At the EAM (force field) level, Ag8Cu in P-1 shows a volume of 16.6 Å³ per atom. At the GGA-PBEsol level, Ti8C2N in C2/m shows a volume of 13.5 Å³ per atom. According to PET-OMat-S (machine-learned potential), Hf2Ta2CN3 in P-3m1 has a volume of 11.3 Å³ per atom. At the EAM (force field) level, CoNi4Al3 in Cmmm (remark: doubtful: it relaxed to a cell whose proportions differ from the given one's by over 8%) shows a volume of 11.6 Å³ per atom. At the PET-MAD-S 1.6 (machine-learned potential) level, Heusler ZrNi2In in Fm-3m shows a volume of 15.4 Å³ per atom. At the r²SCAN level, Ga2Al6P6BiSb in Cm shows a volume of 22.7 Å³ per atom. At the r2SCAN+D3(BJ)-ATM level, Ta2CSe2 in C2/m shows a volume of 17.5 Å³ per atom. At the GGA-PBEsol level, Ga3NP2 in I-4m2 shows a volume of 16.8 Å³ per atom. According to r²SCAN, CeS2 in Fm-3m has a volume of 23.5 Å³ per atom. In the lab, CeS2 (Pnma) shows a volume of 22.42 Å³/atom (diffraction). According to optPBE-vdW, Be3ZnTe4 in P-43m has a volume of 24.7 Å³ per atom. According to SevenNet-l3i5 (machine-learned potential), Ir2PdSn4 in R-3m has a volume of 21.2 Å³ per atom. At the r²SCAN level, V2W2B3C in Cm shows a volume of 9.5 Å³ per atom. At the GGA-PBEsol level, TiRhSi in Pnma shows a volume of 14.1 Å³ per atom. At the PET-MAD-S 1.6 (machine-learned potential) level, Cs2Cd2SPo2 in C2/m shows a volume of 39.2 Å³ per atom. According to r2SCAN+rVV10+SOC, LaRuZn in P-62m has a volume of 19.7 Å³ per atom. According to r2SCAN+rVV10, orthorhombic GeS has a volume of 21.1 Å³ per atom. Measurements on it find a volume of 20.54 Å³/atom (diffraction). According to GGA-PBEsol, Mn2CoGe in F-43m (remark: doubtful) has a volume of 11.3 Å³ per atom. At the r²SCAN level, Sc5CuS8 in F-43m shows a volume of 21.2 Å³ per atom. At the r²SCAN level, SrLa7 in Immm shows a volume of 39.5 Å³ per atom. According to rMS-RPBEl, Ti6Cd2P in P-62m has a volume of 17.5 Å³ per atom. At the GGA-PBEsol level, V3WRh8 in C2/m (remark: doubtful: it relaxed to a cell whose proportions differ from the given one's by over 8%) shows a volume of 13.6 Å³ per atom. At the r²SCAN level, HfNb2Pd15Si3 in Cmmm shows a volume of 15.4 Å³ per atom. At the MACE-MPA-0 (machine-learned potential) level, Ni3Pt4In in Pmmm shows a volume of 14.5 Å³ per atom. According to Stillinger-Weber (force field), Cd2ZnS2Te in Imm2 has a volume of 25.9 Å³ per atom. At the r²SCAN level, PtCoGe in P3m1 (remark: doubtful: it relaxed to a cell whose proportions differ from the given one's by over 8%) shows a volume of 14.3 Å³ per atom. At the r2SCAN+SOC level, LaYAuZn in P4mm shows a volume of 24.5 Å³ per atom. According to rVV10, Pt4SeS5Te2 in P1 has a volume of 21.1 Å³ per atom. At the r²SCAN level, Zr4AuIn3 in P4/mmm shows a volume of 21.3 Å³ per atom. According to r²SCAN, BaCaTe4 in P4/nbm has a volume of 35.4 Å³ per atom. According to r²SCAN, HfPdIn in P-62m has a volume of 19.0 Å³ per atom. At the MACE-MPA-0 (machine-learned potential) level, TiV2NbO8 in Pm shows a volume of 18.0 Å³ per atom. According to r²SCAN, RbK5AsBi in P-6m2 has a volume of 42.8 Å³ per atom.